First-principles data

According to DFT (LDA), trigonal LaSc$_2$Al$_3$N$_6$ [P3m1] has a density of states within about 0.4 eV of the Fermi level of 0.219 states/eV per atom.
According to hybrid DFT (HSE06), Mn3ZnC [Pm-3m] (-1.2% biaxial strain in the (110) plane) has a net moment of 2.20 μB/atom. When unstrained Mn3ZnC (perovskite, Pm-3m) is measured, the saturation moment per atom is 0.948 μB (printed per Mn atom).
According to revTPSS, tetragonal YCo$_2$P$_2$ [I4/mmm] (-0.8% biaxial strain in the (100) plane) has a net moment of 0.28 μB/atom.
At the DFT (r2SCAN) level, CsZnTlF4 [I4mm] (+3% uniaxial strain along [001]) shows a lattice constant a of 4.156 Å, a lattice constant c of 15.06 Å, a density of 6.113 g/cm³, a mean distance to the nearest neighbour of 2.261 Å, a shortest distance from Tl to its first shell of neighbours of 2.781 Å and a longest distance from Tl to its first shell of neighbours of 2.940 Å.
At the DFT (r2SCAN) level, ZrTi2O [Cmmm] shows a density of states within about 0.2 eV of the Fermi level of 0.567 states/eV per atom and a mean Fermi velocity of 3.146 10⁵ m/s.
According to PET-OMat-S (machine-learned potential), orthorhombic ScIn$_2$N$_3$ [Imm2] has a shear modulus (Hill average) of 48.35 GPa, a Young's modulus (Hill average) of 128.3 GPa, a Poisson's ratio (Hill average) of 0.327, a longitudinal speed of sound in a polycrystal of 5.790 km/s, a transverse speed of sound in a polycrystal of 2.936 km/s and an elastic Debye temperature of 391.9 K.
According to PET-OMat-S (machine-learned potential), tetragonal Nb$_3$VNi$_4$ [I4mm] has a bulk modulus of 181 GPa.
At the SevenNet-0 (machine-learned potential) level, spinel MgV$_2$O$_4$ [Fd$\bar{3}$m] (-1.6% uniaxial strain along [001]) (remark: not the ground state) shows a volume of 11.2 Å³/atom. As measured, unstrained MgV2O4 (Fd-3m) has a volume of 10.66 Å³/atom (diffraction).
At the DFT-PBEsol level, NaIrF6 [R-3] (+3% uniaxial strain along [1-100]) shows a net moment of 0.25 μB/atom.
According to DFT-PBEsol, tetragonal Ba$_4$MgZn [P4/mmm] has an energy of formation of -0.08 eV/atom.
At the WC level, trigonal RbAlSbH [P3m1] (remark: doubtful) shows a hole mass (harmonic mean over directions) of 0.234 m_e.
At the SevenNet-0 (machine-learned potential) level, VB [Pnma] (on the lattice of MnB) (remark: without LO-TO splitting) shows a top optical phonon of 889 cm-1.
At the HISS level, KLiMg3O4 [Cm] (remark: without LO-TO splitting) shows a top optical phonon of 677 cm-1.
At the DFT (r2SCAN) level, half-Heusler ZrRuTe (+2.4% uniaxial strain along [111], other dimensions held) shows a lowest optical phonon at the zone centre (negative if imaginary) of 166.9 cm⁻¹.
At the DFT (r2SCAN) level, ZrTa5 [Cmmm] shows a volume of 18.7 Å³/atom.
According to DFT (r2SCAN), rhombohedral LiLuSi$_2$O$_6$ [R$\bar{3}$] has a mean electron mass of 0.62 m_e.
According to M08-SO, 1T-HfSe2 [P-3m1] has a theoretical band gap of 3.36 eV. In experiments on it, the band gap is 1.22 eV (CdI2-type layered hexagonal, single crystal, 300 K, optical absorption).
At the PET-MAD-S 1.6 (machine-learned potential) level, monoclinic calcium tungstate [P2/c] (+1.6% biaxial strain in the (100) plane) shows a volume of 12.9 Å³/atom. In experiments on unstrained CaWO4 (I41/a), the volume is 13.04 Å³/atom (298 K, diffraction).
According to DFT-PBEsol, orthorhombic Ba$_3$SeTe$_2$ [Immm] has a lowest optical phonon at the zone centre (negative if imaginary) of 55.35 cm⁻¹, a mean electronic relative permittivity of 6.043 and a long-wavelength refractive index (mean over directions) of 2.458.
At the DFT-PBEsol level, Mg2Sr [Fd-3m] shows a lowest optical phonon at the zone centre (negative if imaginary) of 102.8 cm⁻¹.
According to DFT-PBEsol, HfNb2AlC4 [Pmmm] has an energy of formation of -0.45 eV/atom.
According to DFT (r2SCAN), rhombohedral CsCuCl$_2$ [R$\bar{3}$m] has a lowest optical phonon at the zone centre (negative if imaginary) of 62.67 cm⁻¹.
According to HLE17, rhombohedral Mg$_2$Cd$_3$S$_4$Te [R3m] (on the lattice of Mg2Zn3S4Te) has a theoretical smallest direct gap of 1.363 eV.
According to DFT-PBEsol, monoclinic Sn$_2$Si$_3$Ge$_3$ [Pm] (-1% uniaxial strain along [001]) has an energy relative to the unstrained cell of 0.854 meV/atom and a uniaxial stress, positive in tension of -1.060 GPa.